Formula	Space group	Case	Method	Remark	Result	observed
MgAl2O4	Cmcm	+2.4% biaxial strain in the (001) plane	rigid-ion Morse (force field)	-	volume 8.8 Å^3/atom	unstrained MgAl2O4 (Fd-3m): volume 9.42 Å³/atom (diffraction)
orthorhombic V2MoO8 (vanadium molybdenum oxide)	Cmm2	[100] axis strained uniaxially by +1.5%	GGA-PBEsol	-	directionally averaged hole effective mass (harmonic mean) 1.928 m_e; strain-induced change in total energy 2.007 meV atom⁻¹; stress along the uniaxial loading direction (positive for tension) 3.428 GPa	-
trigonal AlInPAs	P3m1	[1-100] axis strained uniaxially by -3%	GGA-PBEsol	-	directionally averaged hole effective mass (harmonic mean) 0.172 m_e; strain-induced change in total energy 6.444 meV atom⁻¹; stress along the uniaxial loading direction (positive for tension) -2.740 GPa	-
cubic Ta-Fe-Au compound TaFe4Au	F-43m	-	RPA@PBEsol	doubtful: it includes the strain energy of another functional's geometry	formation energy per atom -0.04 eV atom⁻¹	-